Simulation summary

PBE gives monoclinic Nb$_{3}$O$_{8}$V (No. 10) a formation energy of -2.55 eV/atom.
PBEsol predicts that trigonal AgCuNi (No. 156) has a net magnetic moment of 0.06 μB/atom.
PBEsol+D3 predicts that orthorhombic ordered Sn$_{0.25}$Ge$_{0.25}$Si$_{0.5}$O$_{2}$ (No. 71) has a hole mass (harmonic mean over directions) of 1.325 m_e.
PBE gives Sc2Ti2O7 (C2/m) (remark: doubtful) a mean electron effective mass of 2.94 m_e.
r2SCAN gives Mg2GeCrO5 (P4/nmm) a largest spin moment on one atom of 3.630 μB.
LDA gives tetragonal AgO (No. 131) (+0.75% equibiaxial strain in (001)) a density of states within about 0.2 eV of the Fermi level of 0.434 states/eV per atom, a mean Fermi velocity of 3.663 10⁵ m/s, an energy relative to the unstrained cell of 0.381 meV/atom and a mean in-plane stress, positive in tension of 0.748 GPa.
PBE gives cubic Er$_{3}$Ge$_{2}$Mn$_{6}$ (No. 229) a formation energy of -0.16 eV/atom.
PBE0@PBE gives hexagonal BP (No. 186) (at a pressure of 10 GPa) a calculated smallest direct gap of 4.280 eV. When BP (F-43m) is measured, the smallest direct gap is 4.25 eV (film, photo- and electroreflectance).